Crystal, Symmetry, Method, Elastic constant C33 [GPa], Elastic constant C44 [GPa], Elastic constant C66 [GPa], experiment
monoclinic O13V6, C2/m, r²SCAN0, 296, 66.0, 58.9, -
fluorite-type AuIn2, -, PBE+D3, 86.0, 21.4, 21.4, -
cubic ClTl, Pm-3m, revTPSS, 44.8, 11.8, 11.8, "C44 = 7.84 GPa (cubic, single crystal, 298 K)"
wurtzite OZn, -, r2SCAN, 220, 38.1, 40.8, "C33 = 210.9 GPa (single crystal), C44 = 42.5 GPa (at room temperature, on a single crystal), C66 = 44.3 GPa (hexagonal, class 6mm)"